First-principles data

Q: What does PET-OMAD-S (machine-learned potential) give for monoclinic ordered TaAs0.25P0.75 (space group No. 5)?
A: The transverse speed of sound in a polycrystal is 2.990 km/s and the elastic Debye temperature is 394.4 K.

Task: estimate the DFT (PBEsol) result for tetragonal InAl2N3 (space group No. 119).
Answer: electron effective mass 0.21 m_e

Task: estimate the PET-OMAD-S (machine-learned potential) result for alpha-MoB2 (space group P6/mmm) (at 5 GPa).
Answer: volume 8.5 Å³/atom
Measurements on MoB2 (P6/mmm) at ambient pressure find a volume of 8.27 Å³/atom (diffraction).

Task: estimate the MS2 result for cubic ordered Zr0.75Ti0.25C (space group No. 221) (remark: doubtful: it includes the strain energy of another functional's geometry).
Answer: formation energy -0.85 eV/atom

Task: estimate the PBEsol+D3(BJ) result for cubic Sr6SnPbO2 (space group No. 225).
Answer: volume 25.6 Å³/atom

Q: What does r2SCAN0 give for rhombohedral NaTlSe2 (space group No. 166)?
A: The calculated smallest direct gap is 1.764 eV.

Task: estimate the DFT (PBEsol) result for antiperovskite La3InN (space group Pm-3m).
Answer: electron-phonon coupling constant λ 0.367 and electrons' mean free path at 300 K 6.162 nm

Q: What does DFT (PBEsol) give for cristobalite-type BPO4 (space group I-4) (+1.5% biaxial strain in the (110) plane)?
A: The calculated band gap is 7.22 eV.

Task: estimate the PET-OMAD-S (machine-learned potential) result for hexagonal KSnBi (space group No. 186).
Answer: elastic constant C44 12.16 GPa, Poisson's ratio (Hill average) 0.264, longitudinal speed of sound in a polycrystal 2.524 km/s, transverse speed of sound in a polycrystal 1.430 km/s and elastic Debye temperature 141.3 K

Q: What does DFT (PBEsol) give for 4H-Ag (space group No. 194) (2.5 GPa)?
A: The resistivity times mean free path, ρλ (in the basal plane) is 8.356 10⁻¹⁶ Ω m² and the resistivity times mean free path, ρλ (along c) is 8.664 10⁻¹⁶ Ω m².

Task: estimate the vdW-DF-cx result for InAlSb2 (space group P-4m2) (on the lattice of GaAlSb2).
Answer: hole mass (harmonic mean over directions) 0.133 m_e

Q: What does r2SCAN+rVV10 give for InBPSb (space group R3m) (+3% biaxial strain in the (0001) plane)?
A: The volume is 22.8 Å³/atom.

Task: estimate the PET-OMAD-S (machine-learned potential) result for hexagonal ScC2 (space group No. 191) (remark: doubtful: it relaxed to a cell whose proportions differ from the given one's by over 8%).
Answer: volume 8.3 Å³/atom

Task: estimate the DFT (PBE) result for rock-salt NaBr (space group Fm-3m) (at 6 GPa) (remark: without LO-TO splitting).
Answer: highest zone-center phonon 193 cm-1
In experiments on NaBr (Fm-3m), the highest zone-centre phonon is 135 cm⁻¹ (film, far-infrared transmission).

Task: estimate the WC result for trigonal Cu2Al3 (space group No. 164) (+2% biaxial strain parallel to (0001)).
Answer: calculated band gap 0.00 eV

Task: estimate the MS2 result for wurtzite CdS (space group No. 186) (+0.5% biaxial strain parallel to (0001)).
Answer: volume 25.6 Å³/atom
As measured, unstrained CdS (P63mc) has a volume of 25.12 Å³/atom (diffraction).